DFT results

Experimentally, Ba2YCu3O7 (Pmmm) has a bulk modulus of 114.8 GPa (single crystal, high-pressure X-ray diffraction).
Q: What does BEEF-vdW, Reuss's bound, as under hydrostatic pressure give for orthorhombic Ba<sub>2</sub>YCu<sub>3</sub>O<sub>7</sub>?
A: The bulk modulus is 97 GPa.

In the lab, ZrCoSb (F-43m) shows a bulk modulus of 135 GPa.
Q: What does rev-vdW-DF2 give for half-Heusler ZrCoSb?
A: The bulk modulus is 141 GPa.

As measured, SrTiO3 (Pm-3m) has a bulk modulus of 174.1 GPa (adiabatic).
Q: What does PBE0 give for cubic SrTiO<sub>3</sub> (space group Pm-3m)?
A: The bulk modulus is 195 GPa.

Measurements on ZnS (F-43m) find a bulk modulus of 77.1 GPa (sphalerite, 298 K, adiabatic).
Q: What does DFT (LDA) give for zinc-blende ZnS (space group F-43m)?
A: The bulk modulus is 86 GPa.